Task: estimate the r2SCAN meta-GGA result for Cu$_{2}$SrAs$_{2}$ in P4/nmm.
Answer: net spin moment 0.0 μ_B/atom

Task: estimate the r2SCAN meta-GGA result for NbLaO$_{4}$ in I4$_{1}$/amd.
Answer: highest zone-centre vibrational wavenumber excluding the longitudinal-optical (LO) shift 876 cm-1, frequency of the most intense Raman mode in the 120–400 cm⁻¹ range 315 cm-1, differential Raman cross-section per unit volume of the most intense peak between 120 and 400 cm⁻¹ 247.7 10⁻⁹ per cm and steradian, combined scattering efficiency of all Raman peaks from 120 to 400 cm⁻¹ (longitudinal optical phonons omitted) 469.4 10⁻⁹ per cm and steradian and integrated intensity of the strongest Raman peak between 120 and 400 cm⁻¹ relative to the whole spectrum 30 %
Experimentally, NbLaO4 (monoclinic fergusonite, C2/c) has a highest zone-centre phonon of 803.4 cm⁻¹ (powder, 300 K, Raman spectroscopy).

Task: estimate the r2SCAN meta-GGA result for Li6Al2Sn in P-3m1.
Answer: E$_{form}$ -0.3 eV atom⁻¹

Task: estimate the HSE06 hybrid DFT result for InAgSiSe$_{4}$ in I$\bar{4}$.
Answer: calculated VBM–CBM gap 2.3 eV

Q: What does r2SCAN meta-GGA give for CuMgScAsP in P3m1?
A: The high-frequency relative permittivity is 15.25, the lowest zone-center optical phonon frequency is 104 cm-1 and the max. Gamma-point phonon frequency (incl. LO/TO splitting) is 385 cm-1.

Task: estimate the r2SCAN meta-GGA result for NbSe$_{2}$Cl$_{2}$ in C2/m.
Answer: net spin moment 0.0 μ_B/atom

Task: estimate the r2SCAN+rVV10, from the optical spectrum result for AuPd$_{2}$Te$_{3}$Se$_{3}$ in P31m.
Answer: Drude plasma frequency 4.75 eV

Task: estimate the r2SCAN meta-GGA result for CdTlLiS$_{2}$ in R3m.
Answer: E$_{form}$ -0.8 eV atom⁻¹

Q: What does r2SCAN meta-GGA give for MgIrP in Pmc21?
A: The signed spin polarisation of the current (majority +, minority −) is 0.0 %, the smallest unscreened plasma frequency for any polarisation direction is 3.52 eV, the largest principal value of the plasma frequency tensor is 3.75 eV, the ρλ is 17.5 10⁻¹⁶ Ω m², the resistivity times electron mean free path along the axis where the product is smallest is 16.1 10⁻¹⁶ Ω m² and the resistivity–mean free path product along the least favorable axis is 19.0 10⁻¹⁶ Ω m².

Q: What does DFT (PBEsol) give for Zr$_{2}$GeSiTe$_{2}$ in P$\bar{4}$m2?
A: The 300 K nanowire resistivity for a square cross section 8 nm on a side is 106.0 micro-ohm cm.

Q: What does r2SCAN meta-GGA give for cubic NbKO$_{3}$?
A: The volumetric mass density is 4.68 g/cc, the energy above the convex hull of competing phases is 9 meV atom⁻¹ and the crystal binding energy relative to isolated atoms is 5.93 eV atom⁻¹.
Experimentally, it has a density of 4.634 g/cm³ (cubic perovskite, calculated from crystal structure).

Task: estimate the r2SCAN+D4 result for Hg$_{2}$SeO$_{2}$F$_{2}$ in P2/c.
Answer: volume 18 Å3/atom